formula; space group; case; theory; remark; net moment [μB per atom]; measured
Ni₇Fe₆V; P4/mmm, no. 123; -; DFT (r2SCAN); -; 1.5; -
TiTaCr2N4; Pmm2; at 4.5 GPa; WC; -; 0.5; -
SnNiRe; F4̄3m, no. 216; with the lattice vectors of MnNiSn; DFT (PBEsol); -; 0.7; -
RhCo₂Fe; I4̄m2, no. 119; -; PBEsol+SOC; -; 1.5; -
Co₃FeSi₂; C2/m, no. 12; -; PBEsol+SOC; -; 0.7; -
IrCo₇Ti₈; I4/mmm, no. 139; under 16 GPa pressure; hybrid DFT (HSE06); -; 0.4; -
TaNbVO₆; P4₂nm, no. 102; -; hybrid DFT (HSE06); not the ground state; 0.3; -
GaIn₃Ir₈Fe₄; Pm3̄m, no. 221; -; DFT (r2SCAN); -; 1.1; -
NiAgI₄; C2, no. 5; -; hybrid DFT (HSE06); -; 0.0; -
MnSb2O6; P-31m; -; HSEsol; -; 0.6; saturation moment per atom 0.5444 μB (powder, in a saturating field, 2.4 K, pulsed-field magnetisation up to 25 T)
Hf4FeZn3; P4/mmm; spins alternating (001) planes; DFT (PBEsol); -; 0.0; -
RuI₃; C2/m, no. 12; -; r²SCAN+rVV10; -; 0.2; -
Mn₂LaSi₂N; Cmmm, no. 65; uniaxially strained by +0.5% along [100]; DFT (r2SCAN); -; 0.0; -
gamma-Ni₂SiO₄; -; uniaxially strained by -0.5% along [111]; hybrid DFT (HSE06); -; 0.6; -
L10 NiPt; P4/mmm; +1.5% shear strain between [001] and [100]; v2-sregTM; -; 0.6; unstrained NiPt (disordered, Fm-3m): saturation moment per atom 0.25 μB (disordered, vibrating sample magnetometer)
Sc3HfCo4; Pmmm; +1.5% biaxial strain in the (001) plane; BEEF-vdW; -; 0.2; -